NaRuO3 (R-3c)
functional: PBEsol+DMFT
remark: not the ground state
largest lasting moment of a d shell in the paramagnet: 1.099 μB
largest instantaneous moment of a d shell: 1.947 μB
mass enhancement of the quasiparticles: 2.302

Sn6AlGaN2 (Amm2)
functional: SevenNet-0 (machine-learned potential)
remark: doubtful: it relaxed to a cell whose proportions differ from the given one's by over 8%
energy of formation: 0.3 eV/atom

ScIrFeB2 (I-4m2)
functional: DFT-HSE06
volume: 12 Å³/atom

Ti2Rh4NiPd (Cmmm)
functional: DFT-r2SCAN
density of states within about 0.2 eV of the Fermi level: 0.836 states/eV per atom

ordered W0.5Mo0.5Co (P4/mmm)
functional: MS2
density of states within about 0.2 eV of the Fermi level: 0.521 states/eV per atom
mean Fermi velocity: 5.994 10⁵ m/s

C6H8N2Se2 (P21/c)
functional: r2SCAN+D4
volume: 11 Å³/atom

ZrSnSi2O8 (I-4), +3% biaxial strain in the (001) plane, other dimensions held
functional: DFT-HSE06
calculated smallest direct gap: 4.091 eV
median energy of the optical transitions: 10.62 eV

C (P43212)
functional: DFT-r2SCAN
bulk modulus: 412 GPa
experiment: C (diamond, Fd-3m): bulk modulus = 441.8 GPa (single crystal, ultrasonic measurement)